PBEsol run on open-framework Si (Si24) (Cmcm), -0.8% [010] uniaxial strain finished: mean atomic volume = 21.5 Å^3/atom [experiment: unstrained Si (Fd-3m): volume = 20.02 Å³/atom (298 K, diffraction)]
HSE06 run on InLaOSe₂ (P4/nmm) finished: E_form = -1.95 eV per atom
PBEsol run on MgEu₄Ba (P4/mmm) finished: density of states within about 0.2 eV of the Fermi energy = 1.628 states/eV per atom, spin polarization around the Fermi energy = 44.30 %, polycrystalline shear modulus in the Voigt-Reuss-Hill approximation = 11.40 GPa, polycrystalline Young's modulus (Hill) = 27.69 GPa, second-order elastic constant C11 = 29.99 GPa, second-order elastic constant C12 = 5.66 GPa
PET-OMat-S (machine-learned potential) run on ZnCu₃W₂ (P4/mmm) finished: polycrystalline shear modulus in the Voigt-Reuss-Hill approximation = 66.95 GPa, polycrystalline Young's modulus (Hill) = 178.2 GPa, second-order elastic constant C11 = 288.9 GPa, second-order elastic constant C12 = 117.8 GPa, second-order elastic constant C13 = 151.9 GPa, second-order elastic constant C33 = 185.8 GPa
r2SCAN run on LaAuInGe2 (I-4m2) finished: c-axis resistivity–mean free path product = 12.37 10⁻¹⁶ Ω m²
HSE06 run on Bi₆In₃CaSr₂ (C2/m) finished: calculated band gap E_g = 0.00 eV
TASK run on ZnCdMgO₃ (P3m1) (remark: doubtful) finished: directionally averaged hole effective mass (harmonic mean) = 1.029 m0
r2SCAN run on hexagonal CoMnGe (P6₃/mmc), -3% [11-20] uniaxial strain finished: density of states within about 0.2 eV of the Fermi energy = 0.412 states/eV per atom, spin polarization around the Fermi energy = -4.76 %, largest local spin magnetic moment μ_spin = 3.634 μB, ΔE vs. the undeformed cell = 7.824 meV per atom, tension-positive uniaxial stress = -6.459 GPa [experiment: CoMnGe (hexagonal Ni2In-type, P63/mmc): ordered moment = 2.4 μB (for Mn, NMR)]
r²SCAN+rVV10 run on ordered MnRu₂Al₁.₅In₁.₅ (I4/mmm) finished: mean atomic volume = 15.1 Å^3/atom
r²SCAN+D4 run on ordered Ga₀.₂₅Al₀.₇₅Sb₀.₇₅As₀.₂₅ (Pmm2) (remark: doubtful) finished: ε_s = 12.4
vdW-DF-cx run on Ga₂Fe₂YC (P4/mmm) finished: density of states within about 0.2 eV of the Fermi energy = 0.640 states/eV per atom
PET-MAD-S 1.6+D3(BJ) (machine-learned potential) run on InAlP2 (P3m1), -1.5% biaxial strain in the (0001) plane finished: ΔE vs. the undeformed cell = 5.450 meV per atom, mean biaxial stress (tension positive) = -2.601 GPa
vdW-DF-cx run on PtS₂Cl₂ (C2/m), +1.6% [010] uniaxial strain (remark: without LO-TO splitting) finished: highest Γ-point phonon frequency = 438 1/cm
r2SCAN run on Cu₂AgI₄ (P-42m), -1.2% isotropic strain within the (001) plane (remark: without LO-TO splitting) finished: highest Γ-point phonon frequency = 157 1/cm
r2SCAN run on Cu₂GeS₂Te (Imm2), +2% axial strain along [010] at fixed cross-section finished: ΔE vs. the undeformed cell = 3.299 meV per atom, tension-positive uniaxial stress = 2.492 GPa
PBEsol run on Ir5In (P-62m), on the lattice of Pt5In finished: density of states within about 0.2 eV of the Fermi energy = 0.945 states/eV per atom, Drude plasma energy ħω_p averaged over directions = 3.759 eV, bare in-plane plasma frequency ω_p,ab = 3.122 eV, ħω_p,c = 4.784 eV, directionally averaged resistivity–mean free path product = 12.76 10⁻¹⁶ Ω m², ρ_0λ within the basal plane = 17.22 10⁻¹⁶ Ω m²